First-principles data

Zr5C3N2 (space group R-3m) by DFT (r2SCAN) (remark: metallic, and in good metals electrons carry most of the heat) -> κ_el at 300 K from the Wiedemann–Franz relation 55 W/(m K), K/G 1.34, longitudinal speed of sound 8.44 km s⁻¹, speed of sound (transverse waves) 5.16 km s⁻¹, average sound velocity 5.70 km s⁻¹, Θ_D 727 K, minimal lattice thermal conductivity (k_min) 1.9 W/(m K)
Al7Ti (space group Fm-3m) by DFT (r2SCAN) (remark: metallic, and in good metals electrons carry most of the heat) -> κ_el at 300 K from the Wiedemann–Franz relation 38 W/(m K), K/G 2.96, longitudinal speed of sound 6.91 km s⁻¹, speed of sound (transverse waves) 3.34 km s⁻¹, average sound velocity 3.75 km s⁻¹, Θ_D 445 K, minimal lattice thermal conductivity (k_min) 1.2 W/(m K)
AlLa (space group Cmcm) by DFT (r2SCAN) (remark: metallic, and in good metals electrons carry most of the heat) -> κ_el at 300 K from the Wiedemann–Franz relation 16 W/(m K), K/G 1.54, longitudinal speed of sound 4.45 km s⁻¹, speed of sound (transverse waves) 2.62 km s⁻¹, average sound velocity 2.91 km s⁻¹, Θ_D 290 K, minimal lattice thermal conductivity (k_min) 0.61 W/(m K)
Ga7Pd3 (space group Im-3m) by DFT (r2SCAN) (remark: metallic, and in good metals electrons carry most of the heat) -> κ_el at 300 K from the Wiedemann–Franz relation 42 W/(m K), K/G 2.30, longitudinal speed of sound 4.64 km s⁻¹, speed of sound (transverse waves) 2.43 km s⁻¹, average sound velocity 2.72 km s⁻¹, Θ_D 316 K, minimal lattice thermal conductivity (k_min) 0.80 W/(m K)
ordered Ti2Sn0.5Ge0.5C (space group P-6m2) by DFT (r2SCAN) (remark: metallic, and in good metals electrons carry most of the heat) -> κ_el at 300 K from the Wiedemann–Franz relation 36 W/(m K), K/G 1.44, longitudinal speed of sound 7.08 km s⁻¹, speed of sound (transverse waves) 4.25 km s⁻¹, average sound velocity 4.70 km s⁻¹, Θ_D 580 K, minimal lattice thermal conductivity (k_min) 1.5 W/(m K)
MgNScZr2 (space group P4/mmm) by DFT (r2SCAN) (remark: metallic, and in good metals electrons carry most of the heat) -> κ_el at 300 K from the Wiedemann–Franz relation 30 W/(m K), K/G 1.45, longitudinal speed of sound 6.93 km s⁻¹, speed of sound (transverse waves) 4.15 km s⁻¹, average sound velocity 4.59 km s⁻¹, Θ_D 518 K, minimal lattice thermal conductivity (k_min) 1.2 W/(m K)
ZrTa (space group P4/nmm) by DFT (r2SCAN) (remark: metallic, and in good metals electrons carry most of the heat) -> κ_el at 300 K from the Wiedemann–Franz relation 18 W/(m K), K/G 2.49, longitudinal speed of sound 4.15 km s⁻¹, speed of sound (transverse waves) 2.12 km s⁻¹, average sound velocity 2.38 km s⁻¹, Θ_D 258 K, minimal lattice thermal conductivity (k_min) 0.62 W/(m K)
AlRh2Zn (space group P4/mmm) by DFT (r2SCAN) (remark: metallic, and in good metals electrons carry most of the heat) -> κ_el at 300 K from the Wiedemann–Franz relation 220 W/(m K), K/G 1.96, longitudinal speed of sound 6.09 km s⁻¹, speed of sound (transverse waves) 3.36 km s⁻¹, average sound velocity 3.74 km s⁻¹, Θ_D 471 K, minimal lattice thermal conductivity (k_min) 1.3 W/(m K)
half-Heusler IrMnSb (space group F-43m) by DFT (r2SCAN) (remark: metallic, and in good metals electrons carry most of the heat) -> κ_e at 300 K (Wiedemann–Franz, PBEsol) 15 W/(m K), K/G 3.06, longitudinal speed of sound 4.29 km s⁻¹, speed of sound (transverse waves) 2.05 km s⁻¹, average sound velocity 2.30 km s⁻¹, Θ_D 257 K, minimal lattice thermal conductivity (k_min) 0.65 W/(m K)
UFe4Al8 (space group I4/mmm) by DFT (r2SCAN) (remark: metallic, and in good metals electrons carry most of the heat) -> κ_e at 300 K (Wiedemann–Franz, PBEsol) 14 W/(m K), K/G 1.36, longitudinal speed of sound 6.28 km s⁻¹, speed of sound (transverse waves) 3.83 km s⁻¹, average sound velocity 4.23 km s⁻¹, Θ_D 514 K, minimal lattice thermal conductivity (k_min) 1.3 W/(m K)
Y3RhIn2Al3 (space group P-62m) by DFT (r2SCAN) (remark: metallic, and in good metals electrons carry most of the heat) -> κ_el at 300 K from the Wiedemann–Franz relation 29 W/(m K), K/G 1.46, longitudinal speed of sound 5.28 km s⁻¹, speed of sound (transverse waves) 3.16 km s⁻¹, average sound velocity 3.49 km s⁻¹, Θ_D 372 K, minimal lattice thermal conductivity (k_min) 0.83 W/(m K)
HfRuSc4 (space group P4/mmm) by DFT (r2SCAN) (remark: metallic, and in good metals electrons carry most of the heat) -> κ_el at 300 K from the Wiedemann–Franz relation 7.9 W/(m K), K/G 2.03, longitudinal speed of sound 4.67 km s⁻¹, speed of sound (transverse waves) 2.54 km s⁻¹, average sound velocity 2.84 km s⁻¹, Θ_D 302 K, minimal lattice thermal conductivity (k_min) 0.69 W/(m K)
D019 GaTi3 by DFT (r2SCAN) (remark: metallic, and in good metals electrons carry most of the heat) -> κ_el at 300 K from the Wiedemann–Franz relation 14 W/(m K), K/G 2.11, longitudinal speed of sound 6.11 km s⁻¹, speed of sound (transverse waves) 3.29 km s⁻¹, average sound velocity 3.68 km s⁻¹, Θ_D 433 K, minimal lattice thermal conductivity (k_min) 1.1 W/(m K); vs experiment: Debye temperature 430 K (polycrystal, calorimetric, specific heat)
CuSi2Zr (space group P4/nmm) by DFT (r2SCAN) (remark: metallic, and in good metals electrons carry most of the heat) -> κ_el at 300 K from the Wiedemann–Franz relation 32 W/(m K), K/G 1.48, longitudinal speed of sound 6.79 km s⁻¹, speed of sound (transverse waves) 4.05 km s⁻¹, average sound velocity 4.48 km s⁻¹, Θ_D 535 K, minimal lattice thermal conductivity (k_min) 1.3 W/(m K)
Zr3Au2Al (space group Fd-3m) by DFT (r2SCAN) (remark: metallic, and in good metals electrons carry most of the heat) -> κ_el at 300 K from the Wiedemann–Franz relation 3.6 W/(m K), K/G 2.91, longitudinal speed of sound 4.44 km s⁻¹, speed of sound (transverse waves) 2.15 km s⁻¹, average sound velocity 2.42 km s⁻¹, Θ_D 267 K, minimal lattice thermal conductivity (k_min) 0.67 W/(m K)
Si4Zr5 (space group P41212) by DFT (r2SCAN) (remark: metallic, and in good metals electrons carry most of the heat) -> κ_el at 300 K from the Wiedemann–Franz relation 8.9 W/(m K), K/G 1.58, longitudinal speed of sound 6.75 km s⁻¹, speed of sound (transverse waves) 3.96 km s⁻¹, average sound velocity 4.39 km s⁻¹, Θ_D 494 K, minimal lattice thermal conductivity (k_min) 1.2 W/(m K)
Cu4Ge4Sc3 (space group Immm) by DFT (r2SCAN) (remark: metallic, and in good metals electrons carry most of the heat) -> κ_el at 300 K from the Wiedemann–Franz relation 37 W/(m K), K/G 1.64, longitudinal speed of sound 5.74 km s⁻¹, speed of sound (transverse waves) 3.33 km s⁻¹, average sound velocity 3.69 km s⁻¹, Θ_D 439 K, minimal lattice thermal conductivity (k_min) 1.1 W/(m K)
MnB4 (space group Pnnm) by DFT (r2SCAN) (remark: metallic, and in good metals electrons carry most of the heat) -> κ_e at 300 K (Wiedemann–Franz, PBEsol) 20 W/(m K), K/G 1.06, longitudinal speed of sound 11.8 km s⁻¹, speed of sound (transverse waves) 7.63 km s⁻¹, average sound velocity 8.37 km s⁻¹, Θ_D 1291 K, minimal lattice thermal conductivity (k_min) 4.0 W/(m K); vs experiment: MnB4 (monoclinic, P21/c): Debye temperature 1095 K (calorimetric, thermal-relaxation calorimetry)
Pt5ZnAl2 (space group Cmmm) by DFT (r2SCAN) (remark: metallic, and in good metals electrons carry most of the heat) -> κ_el at 300 K from the Wiedemann–Franz relation 35 W/(m K), K/G 2.40, longitudinal speed of sound 4.71 km s⁻¹, speed of sound (transverse waves) 2.44 km s⁻¹, average sound velocity 2.73 km s⁻¹, Θ_D 334 K, minimal lattice thermal conductivity (k_min) 0.90 W/(m K)
GeNdSi (space group Imma) by DFT (r2SCAN) (remark: metallic, and in good metals electrons carry most of the heat) -> κ_el at 300 K from the Wiedemann–Franz relation 28 W/(m K), K/G 3.18, longitudinal speed of sound 4.20 km s⁻¹, speed of sound (transverse waves) 1.98 km s⁻¹, average sound velocity 2.23 km s⁻¹, Θ_D 237 K, minimal lattice thermal conductivity (k_min) 0.58 W/(m K)
AgSe2 (space group Pnnm) by DFT (r2SCAN) (remark: metallic, and in good metals electrons carry most of the heat) -> κ_el at 300 K from the Wiedemann–Franz relation 21 W/(m K), K/G 3.49, longitudinal speed of sound 3.54 km s⁻¹, speed of sound (transverse waves) 1.61 km s⁻¹, average sound velocity 1.82 km s⁻¹, Θ_D 189 K, minimal lattice thermal conductivity (k_min) 0.46 W/(m K)
AlPdSi2Sr (space group I-4m2) by DFT (r2SCAN) (remark: metallic, and in good metals electrons carry most of the heat) -> κ_el at 300 K from the Wiedemann–Franz relation 35 W/(m K), K/G 1.66, longitudinal speed of sound 5.86 km s⁻¹, speed of sound (transverse waves) 3.39 km s⁻¹, average sound velocity 3.76 km s⁻¹, Θ_D 422 K, minimal lattice thermal conductivity (k_min) 1.0 W/(m K)
BaIn3Mg (space group I-4m2) by DFT (r2SCAN) (remark: metallic, and in good metals electrons carry most of the heat) -> κ_el at 300 K from the Wiedemann–Franz relation 25 W/(m K), K/G 1.43, longitudinal speed of sound 3.67 km s⁻¹, speed of sound (transverse waves) 2.21 km s⁻¹, average sound velocity 2.44 km s⁻¹, Θ_D 235 K, minimal lattice thermal conductivity (k_min) 0.47 W/(m K)
GeLaRu2Si (space group I4mm) by DFT (r2SCAN) (remark: metallic, and in good metals electrons carry most of the heat) -> κ_el at 300 K from the Wiedemann–Franz relation 40 W/(m K), K/G 1.72, longitudinal speed of sound 5.26 km s⁻¹, speed of sound (transverse waves) 3.01 km s⁻¹, average sound velocity 3.35 km s⁻¹, Θ_D 378 K, minimal lattice thermal conductivity (k_min) 0.90 W/(m K)